Calculations on HfNb2CN2 (space group Immm) with r2SCAN+SOC yield a calculated bandgap energy of 0.00 eV. With SOGGA, we obtain for CoPd3 (space group P4/mmm) (+2% biaxial strain in the (001) plane) (remark: without LO-TO splitting) a highest-frequency Γ mode without LO–TO splitting of 250 cm^-1. With HSE06+D3(BJ), we obtain for TiTaCSe2 (space group P3m1) a formation energy of -1.03 eV/atom. Calculations on BaGaAlSe4 (space group P4/nbm) with rMS-RPBEl yield a formation energy of -1.21 eV/atom. With r2SCAN+D3(BJ), we obtain for BaVPO6 (space group P312) a calculated smallest direct gap of 1.754 eV. With r2SCAN meta-GGA, we obtain for SrPdAlSi2 (space group I-4m2) a calculated bandgap energy of 0.00 eV. With GGA-PBEsol, we obtain for Li3VO4 (space group C2/m) a volume of 8.2 Å³ per atom. In experiments on Li3VO4 (Pmn21), the volume is 10.65 Å³/atom (diffraction). With GGA-PBEsol, we obtain for MgRh3In2 (space group P-3m1) a DOS near EF (about ±0.2 eV) of 0.248 states/eV per atom, a shear modulus (VRH average) of 78.79 GPa, a Hill-averaged Young's modulus of 203.5 GPa, a C11 of 278.4 GPa, a C12 of 110.4 GPa and a C13 of 97.26 GPa. With BEEF-vdW, we obtain for N (space group P63/mmc) (+1.5% uniaxial strain along [11-20]) a lowest optical-branch frequency at the BZ center (negative for an imaginary mode) of -50.58 cm^-1. With r2SCAN meta-GGA, we obtain for Ti10CdIn (space group C2/m) (-2% uniaxial strain along [100]) a lowest optical-branch frequency at the BZ center (negative for an imaginary mode) of 78.51 cm^-1. With GGA-PBEsol, we obtain for CaMg3La2 (space group P4/mmm) a resistivity ρ at 300 K of 63.2 μΩ-cm. With rVV10, we obtain for Ni4Bi3PTe4 (space group P3m1) a K0 of 46 GPa. Calculations on NbMo5W2 (space group P-4m2) with vdW-DF3-opt1 yield a DOS near EF (about ±0.4 eV) of 0.679 states/eV per atom. Calculations on ScAgCuSn (space group F-43m) with vdW-DF-cx yield a DOS near EF (about ±0.2 eV) of 0.329 states/eV per atom and a mean carrier speed at the Fermi energy of 7.422 10⁵ m/s. Calculations on BiSeBr (space group P21/m) (on the lattice of BiTeBr) with rVV10 yield a calculated bandgap energy of 1.07 eV. As measured, unstrained BiSeBr (Pnma) has an optical gap of 1.54 eV (light polarised E perpendicular to c). Calculations on BSe (space group R-3m) with rev-vdW-DF2 yield a calculated bandgap energy of 1.79 eV. With SevenNet-0 (machine-learned potential), we obtain for PdPt7In4 (space group P-1) a shear modulus (VRH average) of 31.08 GPa, a Hill-averaged Young's modulus of 87.83 GPa, a maximum phonon frequency at Γ (simulation cell) of 163.0 cm^-1, an alloy formation enthalpy from the C2/m parent compounds Pd2In and Pt2In of -10.33 meV atom⁻¹, a Poisson's ratio from the Hill-averaged bulk and shear moduli of 0.413 and a longitudinal sound velocity vl (polycrystalline) of 3.678 km/s. Calculations on Fe2AlSi (space group P4/mmm) with r2SCAN meta-GGA yield a lowest optical-branch frequency at the BZ center (negative for an imaginary mode) of 221.3 cm^-1. Calculations on Cs2PdH6 (space group Fm-3m) with DFT-LDA yield a lowest optical-branch frequency at the BZ center (negative for an imaginary mode) of 61.12 cm^-1, a mean clamped-ion dielectric constant of 3.059, a long-wavelength refractive index n∞ averaged over polarisation directions of 1.749 and a birefringence Δn (ne − no) of 0.000. With rVV10, we obtain for Ta2NbPtS8 (space group Pmm2) a volume of 20.2 Å³ per atom. Calculations on Mg2TeS (space group Cm) with HSE06 hybrid DFT yield an average distance from Te to its 4 nearest neighbors of 2.750 Å and an average distance from S to its 4 nearest neighbors of 2.508 Å. With BEEF-vdW, we obtain for Ta2AgGa5 (space group P4/mmm) a DOS near EF (about ±0.2 eV) of 0.478 states/eV per atom. Calculations on CaMgSe2 (space group R3m) with MS2 yield a CBM effective mass of 0.79 mₑ. With HSE06 hybrid DFT, we obtain for Be2SnSiP4 (space group I-4) (+1% biaxial strain in the (001) plane) a calculated smallest direct gap of 1.911 eV. With HISS+SOC, we obtain for Ruddlesden-Popper Rb3Cd2Cl7 a CBM effective mass of 0.44 mₑ. Calculations on NaC2O2 (space group C2/m) with OFR2 yield a formation energy of -0.99 eV/atom. Calculations on Sn2GeSi5 (space group R3m) with HISS yield a CBM effective mass of 0.27 mₑ. With HSE06 hybrid DFT, we obtain for SnGe3C6 (space group I-4m2) a volume of 11.3 Å³ per atom. Calculations on Co4Ti3Fe (space group Im-3m) with GGA-PBEsol yield a volume of 12.1 Å³ per atom. With HSE06 hybrid DFT, we obtain for ZrAuCu (space group P-6m2) a calculated bandgap energy of 0.00 eV. With DFT-LDA, we obtain for BaHgAsH (space group P4/nmm) (-0.5% biaxial strain in the (001) plane) a volume of 20.9 Å³ per atom. With vdW-DF3-opt2, we obtain for PbCaO2 (space group Pnma) (at 8 GPa) a calculated smallest direct gap of 2.136 eV.